orthorhombic Ti6CrNi5 (No. 65) was studied in GGA-PBEsol, where its atomic volume equals 13 Å^3/atom. Within GGA-PBEsol, orthorhombic Sc8BiSbTe6 (No. 42) (-2% uniaxial strain along [010]) is found to have an atomic volume of 25 Å^3/atom. Within HSE06+D3, monoclinic C4O2Te4 (No. 14) is found to have a computed smallest valence-to-conduction band gap at the same k-point of 2.341 eV and a harmonic mean of the directional hole effective masses of 1.227 m_e. Within GFN1-xTB (tight binding), hexagonal WZr2S4Se2 (No. 187) (remark: doubtful: it relaxed to a cell whose proportions differ from the given one's by over 8%) is found to have a density of states within about 0.2 eV of the Fermi energy of 0.896 states/eV per atom. Within PET-OMat-S (machine-learned potential), rhombohedral CuAu2AgIn2 (No. 160) (remark: without LO-TO splitting) is found to have an ω_max(Γ) of 151 cm^-1. Within PET-OMat-S+D3(BJ) (machine-learned potential), triclinic FeSCl7 (No. 1) (remark: without LO-TO splitting) is found to have an ω_max(Γ) of 451 cm^-1. Within MEAM (force field), cubic palladium (Pd) (No. 225) (+1.5% biaxial strain in the (111) plane, other dimensions held) is found to have a ΔE vs. the undeformed cell of 8.438 meV per atom and an average in-plane stress (tensile positive) of 5.827 GPa. Within PET-OMAD-S (machine-learned potential), Ca2In (P-62m) is found to have an atomic volume of 32 Å^3/atom. In the lab, Ca2In (Pnma) shows a volume of 32.53 Å³/atom (diffraction).